compound, symmetry, case, experimental value, functional, remark, magnetization M [μB per atom]
bcc Fe, Im-3m, "initial space group Fmmm, No. 69", "saturation moment per atom 2.2 μB (bcc, 0 K)", DFT (PBEsol), -, 2.09
CoCuNi2, P4mm, "biaxial ε_∥ = -2%, (001) plane", -, DFT-LDA, -, 0.64
L10 FeNi, -, under +1.8% shear between [110] and [001], "unstrained FeNi (alloy, Fm-3m): saturation moment per atom 1.64 μB (magnetic induction)", DFT (PBEsol), -, 1.58
VZr, Pm-3m, -, -, DFT (PBE), -, 0.00
Cu3I2O4Sr2, I4/mmm, -, -, PW91, doubtful, 0.00
Al6Cu2LaNi4, Immm, -, -, DFT (PBE), -, 0.00
Cl2NiO8, -, nanosheet, -, HSE06 hybrid DFT, -, 0.18
CoCu, P3m1, keeping the CoAl lattice, -, DFT (PBE), -, 0.88